Simulation summary

We ran PBEsol on substitutional Co on the Pt site (site 1 of 4) in Pt2Ag (P3) (1 out of 24) and found that its density of states within about 0.4 eV of the Fermi level is 0.886 states/eV per atom, its spin polarisation near the Fermi level is -9.75 %, its net spin moment of the cell is 3.151 μB and its largest spin moment on one atom is 2.034 μB.
We ran r2SCAN on P substituting for C (site 2 of 2) in Hf5Ga2C3 (C2/m) (1 in 9) and found that its lattice constant a is 5.762 Å, its lattice constant b is 3.327 Å, its lattice constant c is 16.65 Å, its mean distance from the doped site to its 6 nearest neighbours is 2.456 Å and its change in volume per atom is 2.310 %.
When a neutral vacancy on the Fe sublattice in A-site-ordered perovskite LaFe4Cu3O12 (supercell size: 40 atoms) is calculated with HSE06 (remark: doubtful), the net spin moment of the cell is 20.35 μB and the largest spin moment on one atom is 4.104 μB.
We ran HSE06 on Ca2PtO4 (Cmmm) and found that its lattice constant a is 6.798 Å, its lattice constant b is 9.207 Å and its lattice constant c is 3.212 Å.
When neutral B at an interstitial site in In3Sn (P4/mmm) (supercell size: 32 atoms) is calculated with TASK, the density of states within about 0.4 eV of the Fermi level is 0.411 states/eV per atom.
We ran PBEsol on the (110) surface of V5Mo3 (P4/mmm) (8.5 Å film) and found that its work function is 4.7 eV.
When SnPt3Te8 (P-3m1) is calculated with MACE-MPA-0 (machine-learned potential), the volume is 27 Å³ per atom.
We ran PBEsol on PtPd6Ag2 (C2/m) and found that its lowest optical phonon at the zone centre (negative if imaginary) is 74.09 cm⁻¹.
We ran DD-RSH-CAM on substitutional Rb on the Cs site (14-fold site) in Cs5CuAs2 (R-3m) (1 out of 20) and found that its computed widest gap near the Fermi level is 1.629 eV and its computed gap between filled and empty levels is 1.629 eV.
We ran HSEsol on LaYFe2CGe2 (Cm) and found that its computed band gap is 0.0 eV.
When the (1 0 0) surface plane of CsGdTe4 (P4/nbm) (6.8 Å thick film) is calculated with HSE06, the ionization potential is 5.1 eV.
We ran AM05 on Te substituting for Cl (site 2 of 2) in Cs2ZrI3Cl3 (Fmm2) (16.7% Te) (remark: doubtful: it relaxed to a cell whose proportions differ from the given one's by over 8%) and found that its net spin moment of the cell is 0.111 μB and its largest spin moment on one atom is 0.074 μB.
We ran HSE06 on substitutional Zn on the Pd site in Sc2Pd2Ag (P4/mbm) (1 out of 12) and found that its substitution energy is 1.3 eV.
When substitutional Zr on the Hf site in HfPd3 (Pm-3m) (1 out of 8) is calculated with HSE06 (remark: doubtful: the average over energy may be far from the value at the Fermi level itself, and can even change the other way), the density of states within about 0.4 eV of the Fermi level is 0.322 states/eV per atom.
When AgZn2AlTe4 (I-42m) is calculated with DD-r²SCANH, the computed widest gap near the Fermi level is 2.131 eV and the computed gap between filled and empty levels is 2.131 eV.
We ran PBEsol on a neutral N interstitial in Y3Al4Ge2 (P31m) (27-atom cell, from the pure elements) and found that its formation energy is -2.1 eV.
We ran HISS on the (1 1 0) surface plane of B2 FeSi (17.4 Å thick film) and found that its density of states within about 0.2 eV of the Fermi level is 0.145 states/eV per atom.
We ran r2SCAN on substitutional Li on the Mg site (site 1 of 3) in Mg3MoO6 (R3) (1 out of 21) and found that its substitution energy is 3.7 eV.
When the (1 0 0) surface plane of BaMg5Pt2 (Immm) (10.8 Å thick film) is calculated with r2SCAN (remark: doubtful), the density of states within about 0.2 eV of the Fermi level is 0.432 states/eV per atom.
We ran HSE06 on Al4GaN3As2 (P1) and found that its computed band gap is 1.9 eV.
When the (1 1 0) surface plane of CaYPt2 (P4/mmm) (9.8 Å thick film) is calculated with r2SCAN, the density of states within about 0.2 eV of the Fermi level is 0.499 states/eV per atom.
We ran PBEsol0 on K2GeSe3 (P-1) and found that its computed widest gap near the Fermi level is 3.397 eV and its computed gap between filled and empty levels is 3.397 eV.
When V2MoRu3 (P4/mmm) is calculated with SOGGA (remark: doubtful: it includes the strain energy of another functional's geometry), the formation energy is -0.1 eV per atom.
When the (001) surface of Zr5Se4 (I4/m) (3.6 Å film) is calculated with r2SCAN, the mean distance to the nearest neighbour is 2.666 Å, the distance between the film's outermost nuclei is 2.732 Å and the shortest distance between two atoms is 2.645 Å.
When substitutional Hg on the Ga site (site 2 of 2) in InGa2Al3Sb6 (Cm) (1 out of 6) is calculated with mBEEF (remark: doubtful: it includes the strain energy of another functional's geometry), the substitution energy is 0.7 eV.
We ran r2SCAN on a neutral Cu interstitial in cubic BaSnO3 (Pm-3m) (40-atom cell) and found that its largest shift of a host atom is 0.383 Å.
When UPtAl (P-62m) is calculated with rVV10, the density of states within about 0.4 eV of the Fermi level is 1.609 states/eV per atom, the spin polarisation near the Fermi level is 61.96 % and the largest spin moment on one atom is 1.758 μB. Experiment gives it an ordered moment of 1.16 μB (for U, 2 K, polarized neutron diffraction).
We ran HSE12s on the (10-10) surface of FeCo5 (P-3m1) (13.6 Å film) (remark: doubtful: the cells may differ in a second way, such as a distortion that only some of them made, so their differences needn't come from the stated change) and found that its net magnetic moment is 2.2 μB per atom.
When orthorhombic CaZrO3 (Pnma) is calculated with MACE-MPA-0 (machine-learned potential), the volume is 13 Å³ per atom. Experiment gives CaZrO3 (Pnma) a volume of 12.87 Å³/atom (diffraction).
We ran vdW-DF3-opt2 on WPtNi (I4mm) and found that its volume is 14 Å³ per atom.
When AgNCO (P2_1/m) is calculated with HSE06, the computed widest gap near the Fermi level is 4.446 eV and the computed gap between filled and empty levels is 4.446 eV.
When a sheet of AsSeCl (P2_1/m) (1-layer) is calculated with PBEsol+D3(BJ), the cleavage energy is 0.4 J/m².